| Compound | Space group | Case | Functional | Remark | Result | measured |
|---|---|---|---|---|---|---|
| cubic perovskite SrRuO3 | - | - | GGA-PBE | doubtful | mean density of states in a window of roughly ±0.2 eV centred on E_F 0.548 states/eV per atom; largest on-site spin moment 1.014 Bohr magnetons | SrRuO3 (Pnma): ordered moment 1.4 μB (for Ru, neutron powder diffraction) |
| GdOs2AlC | Cmcm | - | PBE+U | - | cell volume per atom 16.2 Å³ per atom | - |
| LiBSiO4 | I-4 | - | HSEsol | - | calculated E_gap 8.48 eV | - |
| NbMo | Cmmm | - | r²SCAN | - | mean density of states in a window of roughly ±0.2 eV centred on E_F 0.620 states/eV per atom; mean Fermi velocity ⟨v_F⟩ 7.674 10⁵ m/s | - |
| Na4RuIrO6 | C2 | - | SevenNet-l3i5 (machine-learned potential) | - | lowest optical-branch frequency at the BZ center (negative for an imaginary mode) 110.3 cm⁻¹ | - |
| CdFe2O4 | I4_1/amd | - | GGA-PBEsol | - | net magnetization 0.00 μ_B/atom | - |
| HfNbAlC | P3m1 | - | SCAN | doubtful: it includes the strain energy of another functional's geometry | total-energy difference E − E(ordered P-3m1) -8.855 meV atom⁻¹ | - |
| SbGaSe2Te | - | two-dimensional (2D) nanosheet | r²SCAN | - | calculated E_gap 0.19 eV | - |
| Sn5Ge3Si2 | Cm | +1% biaxial strain in the (001) plane | GGA-PBE | - | unit cell dimension a 14.54 Å; cell length b 4.402 Å; lattice parameter c 10.63 Å; mass per unit volume 4.891 g/cc; nearest-neighbor distance averaged over all atoms 2.606 Å; minimum first-shell distance around Sn 2.640 Å | - |
| Li8GeO6 | R-3 | (0001) biaxial strain, ε = +1.6% | GGA-PBEsol | - | strain energy 2.437 meV atom⁻¹; avg. in-plane stress (+ = tension) 3.486 GPa | - |
| ε-CoSi | - | (111) biaxial strain, ε = +0.5% | PET-MAD-S 1.6 (machine-learned potential) | - | cell volume per atom 10.6 Å³ per atom | - |
| GaSc4N5 | I4/m | - | PET-MAD-S 1.6 (machine-learned potential) | - | G_VRH 142.8 GPa; VRH Young's modulus 345.4 GPa; elastic tensor component C11 371.8 GPa; elastic tensor component C12 123.4 GPa; elastic tensor component C13 106.0 GPa; elastic tensor component C33 368.0 GPa | - |
| BaCaHfZrO6 | F-43m | - | r²SCAN | - | mass per unit volume 6.353 g/cc; nearest-neighbor distance averaged over all atoms 2.235 Å; unit cell dimension a 8.281 Å; mean distance between the barium site and the 12 closest atoms 2.928 Å | - |
| Ge3Si5 | Cm | uniaxial strain ∥ [100]: +3% | GGA-PBEsol | doubtful: the gap is so narrow that the bands may be inverted | electron band mass 0.25 m_0 | - |
| Fe3PtNi8 | Pmmm | +3% biaxial strain in (100), no Poisson relaxation | GGA-PBEsol | - | calculated E_gap 0.00 eV | - |
| Cu4SbAs | P4mm | - | PBE+D3(BJ) | - | mean density of states in a window of roughly ±0.2 eV centred on E_F 0.316 states/eV per atom | - |